{"formula": "TaSbO₅", "sg": "Pmc2₁, #26", "xc": "r2SCANh", "calculated bandgap energy [eV]": 1.52}
{"formula": "ordered W₀.₅Mo₀.₅Se₂", "case": "two-dimensional structure, in-plane strain: +4.5%, biaxial", "xc": "HSE06@PBE", "calculated bandgap energy [eV]": 1.62}
{"formula": "MnNiCl4", "sg": "Cmmm", "case": "+0.75% shear strain between [001] and [010]", "xc": "HSE", "calculated bandgap energy [eV]": 2.75}
{"formula": "GeHfO₄", "sg": "Cmmm, #65", "xc": "HSE", "calculated bandgap energy [eV]": 3.13}
{"formula": "Ge₂BiSbSe₅", "sg": "R3m, #160", "xc": "PBE0", "remark": "doubtful: the step to a band edge, which was taken from another method's bands, may not hold here", "calculated bandgap energy [eV]": 0.49}
{"formula": "SnPbSi4Ge6", "sg": "Pm", "case": "-4.5% biaxial strain in the (010) plane, other dimensions held", "xc": "GGA-PBE", "calculated bandgap energy [eV]": 0.00}
{"formula": "ordered PbHf₀.₅Ti₀.₅O₃", "sg": "Fm3̄m, #225", "case": "+0.75% equibiaxial strain in (001)", "xc": "GW (G0W0@PBE)", "calculated bandgap energy [eV]": 2.68}
{"formula": "ZrGeO₄", "sg": "P4̄m2, #115", "xc": "GGA-PBEsol", "calculated bandgap energy [eV]": 1.05}
{"formula": "CsCl", "sg": "F4̄3m, #216", "xc": "HSE06@PBE", "calculated bandgap energy [eV]": 5.65, "expt.": "CsCl (Pm-3m): band gap 8.3 eV"}
{"formula": "orthorhombic BaTiO₃", "case": "under 3 GPa pressure", "xc": "HSE", "calculated bandgap energy [eV]": 3.66, "expt.": "BaTiO3 (P4mm) at ambient pressure: band gap 3.55 eV (polycrystal, optical band gap)"}
{"formula": "β-quartz SiO₂", "case": "-0.75% uniaxial strain parallel to [11̄00]", "xc": "HSE06@PBE", "calculated bandgap energy [eV]": 7.45, "expt.": "unstrained SiO2 (quartz, P3121): band gap 9.0 eV (approximate)"}
{"formula": "orthorhombic Mo₂C", "case": "+3% [100] uniaxial strain, lateral dimensions fixed", "xc": "GGA-PBE", "calculated bandgap energy [eV]": 0.00, "expt.": "unstrained Mo2C (alpha-Mo2C, orthorhombic, Pbcn): band gap 0 eV (a metal, no gap)"}